1. BiSb₃S₂Se₂Te₂ (space group Pm, monoclinic), -1.2% uniaxial strain along [100]: r2SCAN+D3(BJ) volume per atom 28.9 A^3/atom
2. ordered Cs₂GeCl₂I₀.₅Br₁.₅ (space group Amm2, orthorhombic): GGA-PBEsol volume per atom 35.5 A^3/atom
3. RuCo2NiAl4 (space group P4/mmm): r²SCAN (remark: doubtful) volume per atom 12.0 A^3/atom
4. MgZnBiSbN4 (space group Pc), -1% biaxial strain in the (001) plane: PET-OMat-S (machine-learned potential) volume per atom 15.1 A^3/atom
5. CeMg2Si2-type BaPd₂As₂, at 3 GPa: WC volume per atom 20.5 A^3/atom
6. ordered Mg₀.₆Hg₀.₄Te (space group I-4m2, tetragonal): r²SCAN volume per atom 34.5 A^3/atom
7. Ti2P2O9 (space group P21/c): GGA-PBEsol volume per atom 15.4 A^3/atom [experiment: Ti2P2O9 (P-1): volume 14.88 Å³/atom (diffraction)]
8. ordered Al₀.₅Ga₀.₅N (space group R-3m, rhombohedral): r2SCAN-L volume per atom 8.9 A^3/atom
9. Zr₅Zn₄Al (space group P4/mmm, tetragonal): PET-MAD-S 1.6 (machine-learned potential) volume per atom 18.5 A^3/atom
10. ordered Ge₀.₅Si₀.₅O₂ (space group C2, monoclinic): GGA-PBEsol volume per atom 15.6 A^3/atom
11. KBi₂ (space group Fd-3m, cubic): DFT-LDA volume per atom 33.8 A^3/atom
12. TiCoSi (space group P-62m, hexagonal), -4.5% biaxial strain in the (10-10) plane: MACE-MPA-0 (machine-learned potential) volume per atom 12.4 A^3/atom
13. Ba₃In₂O₆ (space group I4/mmm, tetragonal): LAK volume per atom 18.0 A^3/atom [experiment: volume 17.29 Å³/atom (diffraction)]
14. VFe (space group Imma, orthorhombic): SevenNet-0 (machine-learned potential) volume per atom 11.8 A^3/atom [experiment: VFe (Pm-3m): volume 12.32 Å³/atom (diffraction)]
15. HfTa₂VO₈ (space group C222, orthorhombic), at 3 GPa: GGA-PBEsol volume per atom 12.6 A^3/atom
16. GaAl2N3 (space group Imm2): MS2 volume per atom 10.6 A^3/atom